Computed values

When BaMgSe2O8 (R-3) is calculated with PBEsol, the average high-frequency dielectric constant is 3.172, the long-wavelength refractive index n_∞ averaged over polarisation directions is 1.781 and the signed birefringence (n_ε − n_ω) is -0.062.
When MgSiO3 (Cm) is calculated with PBEsol, the average high-frequency dielectric constant is 3.275 and the long-wavelength refractive index n_∞ averaged over polarisation directions is 1.810. Measurements on MgSiO3 (Pbca) find an electronic permittivity of 2.66 (along c, 60 K, polarised infrared reflectance). Measurements on MgSiO3 (clinoenstatite, P21/c) find a refractive index of 1.654 (at 589 nm).
We ran r2SCAN+D3(BJ) on Y2GeMoO8 (I-4) and found that its average high-frequency dielectric constant is 4.374 and its long-wavelength refractive index n_∞ averaged over polarisation directions is 2.091.
When Ba4Sr2N3H3 (C2/m) is calculated with PBEsol, the average high-frequency dielectric constant is 7.383 and the long-wavelength refractive index n_∞ averaged over polarisation directions is 2.717.
We ran PBEsol on Cs2Li2CdHgSe4 (C222) (remark: doubtful) and found that its average high-frequency dielectric constant is 5.962 and its long-wavelength refractive index n_∞ averaged over polarisation directions is 2.442.
When PbCd3Se4 (I-42m) is calculated with PBEsol, the average high-frequency dielectric constant is 7.577 and the long-wavelength refractive index n_∞ averaged over polarisation directions is 2.753.
When Ga6P5As (C2) is calculated with PBEsol, the average high-frequency dielectric constant is 11.06 and the long-wavelength refractive index n_∞ averaged over polarisation directions is 3.326.
We ran AK13 on AgAl3In2Se8 (P-4) and found that its average high-frequency dielectric constant is 5.318 and its long-wavelength refractive index n_∞ averaged over polarisation directions is 2.306.
When BiAl2BO6 (C2) is calculated with PBEsol, the average high-frequency dielectric constant is 3.764 and the long-wavelength refractive index n_∞ averaged over polarisation directions is 1.940.
We ran PBEsol on HgAl2SnO6 (R-3) and found that its average high-frequency dielectric constant is 4.133 and its long-wavelength refractive index n_∞ averaged over polarisation directions is 2.033.
We ran HLE16 on Mg8S6TeSe (I-42m) and found that its average high-frequency dielectric constant is 3.469, its strong-absorption edge at α = 10 × 10⁴ cm⁻¹ is 5.219 eV, its reflectance R at λ = 589 nm is 10.44 %, its n at 589 nm is 1.955, its extinction coefficient k at 589 nm is 0.000 and its n at 193 nm is 2.845.
When ThTi2O6 (C2/m) is calculated with r2SCAN, the average high-frequency dielectric constant is 5.052 and the long-wavelength refractive index n_∞ averaged over polarisation directions is 2.248.
When YScAlInN4 (Cm) is calculated with PBEsol, the average high-frequency dielectric constant is 8.888 and the long-wavelength refractive index n_∞ averaged over polarisation directions is 2.981.
We ran PBEsol on Li8Te3S (Pm-3m) and found that its average high-frequency dielectric constant is 4.902, its long-wavelength refractive index n_∞ averaged over polarisation directions is 2.214 and its signed birefringence (n_ε − n_ω) is 0.000.
We ran EV93 on La2CoAlO6 (R-3) (remark: doubtful) and found that its average high-frequency dielectric constant is 6.058 and its long-wavelength refractive index n_∞ averaged over polarisation directions is 2.461.
When Cs5AuAsP (R3m) is calculated with PBEsol (remark: doubtful), the average high-frequency dielectric constant is 7.929 and the long-wavelength refractive index n_∞ averaged over polarisation directions is 2.816.
We ran PBEsol on Li2MgZrS4 (P2/m) (remark: doubtful) and found that its average high-frequency dielectric constant is 7.439 and its long-wavelength refractive index n_∞ averaged over polarisation directions is 2.728.
When Ca3TaN3 (Cmcm) is calculated with N12 (remark: doubtful), the average high-frequency dielectric constant is 15.54 and the long-wavelength refractive index n_∞ averaged over polarisation directions is 3.942.
We ran HLE16 on RbNaMgO2 (C2/c) and found that its average high-frequency dielectric constant is 2.447 and its long-wavelength refractive index n_∞ averaged over polarisation directions is 1.564.
We ran PBEsol on RbBaRhF6 (F-43m) and found that its average high-frequency dielectric constant is 2.686, its long-wavelength refractive index n_∞ averaged over polarisation directions is 1.639 and its signed birefringence (n_ε − n_ω) is 0.000.
We ran r2SCAN+D3(BJ)-ATM on Mg2GeO4 (R-3) and found that its average high-frequency dielectric constant is 2.655, its long-wavelength refractive index n_∞ averaged over polarisation directions is 1.630 and its signed birefringence (n_ε − n_ω) is 0.018. Measurements on Mg2GeO4 (Fd-3m) find a refractive index of 1.769 (powder, at 589 nm, grain immersion in white light).
When AgAlSeS (I212121) is calculated with GAM, the average high-frequency dielectric constant is 5.572 and the long-wavelength refractive index n_∞ averaged over polarisation directions is 2.360.
When CsAuZnSe2 (Cmme) is calculated with AK13, the average high-frequency dielectric constant is 4.635 and the long-wavelength refractive index n_∞ averaged over polarisation directions is 2.153.
We ran PBEsol on BaSrCa2Sb2O (Imm2) (remark: doubtful: two programs disagree under PBEsol) and found that its average high-frequency dielectric constant is 9.351 and its long-wavelength refractive index n_∞ averaged over polarisation directions is 3.058.